As measured, undoped As2Te3 (C2/m) has a band gap of 1.0 eV (298 K).
Task: estimate the HSE06 result for Li<sub>Te</sub> (3-fold site) in beta-As<sub>2</sub>Te<sub>3</sub> (space group R-3m) (1 out of 21).
Answer: calculated widest gap near the Fermi level 0.375 eV and calculated gap between filled and empty levels 0.000 eV

Q: What does HSE06 give for tetragonal BaCuAs (space group I4<sub>1</sub>md)?
A: The calculated widest gap near the Fermi level is 0.712 eV and the calculated gap between filled and empty levels is 0.712 eV.

Task: estimate the HSE06 result for triclinic Cd<sub>3</sub>STe<sub>2</sub> (space group P1).
Answer: calculated widest gap near the Fermi level 1.017 eV and calculated gap between filled and empty levels 1.017 eV

Q: What does HSE06 give for a neutral Hg vacancy (site 2 of 2) in Cd3Hg2ZnS6 (space group P3m1) (48-atom cell)?
A: The calculated widest gap near the Fermi level is 1.403 eV and the calculated gap between filled and empty levels is 0.000 eV.

Q: What does HSE06+D3(BJ) give for Sb<sub>Se</sub> (next to 3 Sn) in monoclinic SnPtS<sub>3</sub>Se (space group Cm) (1 out of 6)?
A: The calculated widest gap near the Fermi level is 0.722 eV and the calculated gap between filled and empty levels is 0.000 eV.

Q: What does LDA give for orthorhombic Zn<sub>2</sub>HfO<sub>4</sub> (space group Imma)?
A: The calculated widest gap near the Fermi level is 2.249 eV and the calculated gap between filled and empty levels is 2.249 eV.

Q: What does HSE06 give for In3Ga3P4Sb2 (space group Pmm2)?
A: The calculated widest gap near the Fermi level is 0.731 eV and the calculated gap between filled and empty levels is 0.731 eV.

Measurements on CdZn3O4 (alloy, P63mc) find a band gap of 2.46 eV (film, near-band-edge luminescence).
Task: estimate the HSE06 result for CdZn3O4 (space group R-3m).
Answer: calculated widest gap near the Fermi level 1.980 eV and calculated gap between filled and empty levels 1.980 eV

Q: What does DD-r2SCANH give for tetragonal Cs<sub>2</sub>ThBrI<sub>5</sub> (space group I4mm)?
A: The calculated widest gap near the Fermi level is 5.100 eV and the calculated gap between filled and empty levels is 5.100 eV.

Q: What does HISS+SOC give for P<sub>Sb</sub> (site 4 of 6) in monoclinic Ga<sub>2</sub>Al<sub>2</sub>AsSb<sub>3</sub> (space group Cm) (1 out of 18)?
A: The calculated widest gap near the Fermi level is 0.433 eV and the calculated gap between filled and empty levels is 0.433 eV.

Task: estimate the HSE06 result for monoclinic ordered AlP<sub>0.25</sub>As<sub>0.75</sub> (space group Pm).
Answer: calculated widest gap near the Fermi level 2.346 eV and calculated gap between filled and empty levels 2.346 eV

Experimentally, SrAl4O7 (C2/c) has an optical gap of 5.11 eV (powder, doped with 15% Dy3+, combustion synthesis, UV absorption).
Q: What does HLE17 give for SrAl4O7 (space group C2/c)?
A: The calculated widest gap near the Fermi level is 5.284 eV and the calculated gap between filled and empty levels is 5.284 eV.